DFT results

| compound | space group | system | method | remark | result | measured |
|---|---|---|---|---|---|---|
| Si1 Te2 | - | nanosheet | MACE-MPA-0 (machine-learned potential) | without LO-TO splitting | highest optical phonon frequency at Γ 248 cm⁻¹ | - |
| Al1 Co1 Ni2 | #156 | at 2.5 GPa | optB88-vdW | - | D(E) averaged from about 0.2 eV below to about 0.2 eV above E_F 1.104 states/eV per atom; average Fermi velocity 2.253 10⁵ m/s; spin polarisation of the electronic states near the Fermi level -41.14 %; largest atomic spin magnetic moment 1.154 Bohr magnetons | - |
| La1 Mn1 Si1 | #129 | spins antiparallel between neighbouring (100) planes | GGA-PBEsol | - | computed energy band gap 0.0 eV | - |
| B6 N5 P1 | #187 | - | HSE06@PBE | - | computed energy band gap 0.7 eV | - |
| Nb1 S2 Se6 W3 | #8 | +1.6% equibiaxial strain in (001) | PBE+D3(BJ) | - | length of lattice vector a 26.10 angstrom; cell length b 3.337 angstrom; unit cell dimension c 5.662 angstrom; crystal density 8.179 g/cm³; nearest-neighbor distance averaged over all atoms 2.482 angstrom; shortest S–X distance (X in the first shell) 2.408 angstrom | - |
| Ba1 Cu1 F4 | #36 | +1.5% equibiaxial strain in (001) | rSCAN | - | largest atomic spin magnetic moment 0.778 Bohr magnetons | - |
| O3 Sc2 | #160 | - | SevenNet-l3i5+D3(BJ) (machine-learned potential) | - | volume per atom 12 A^3/atom | O3 Sc2 (Ia-3): volume 11.89 Å³/atom (296 K, diffraction) |
| Ga8Se5S3 | P3m1 | -3% biaxial strain in the (0001) plane | PBE+D3(BJ) | - | volume per atom 22 A^3/atom | - |
| ordered Ga₀.₅Al₀.₅As | #160 | - | HSE | - | computed energy band gap 1.9 eV | - |
| Fe2CoPd | P4/mmm | -1% biaxial strain in the (001) plane | EAM (force field) | - | energy relative to the unstrained structure 0.268 meV atom⁻¹; average in-plane stress (tensile positive) -0.399 GPa | - |
| Hf2Ag | I4/mmm | - | r²SCAN | - | heat of formation -0.1 eV atom⁻¹ | - |
| Cd3 Se1 Te2 | #164 | - | PET-OMAD-S (machine-learned potential) | without LO-TO splitting | highest optical phonon frequency at Γ 132 cm⁻¹ | - |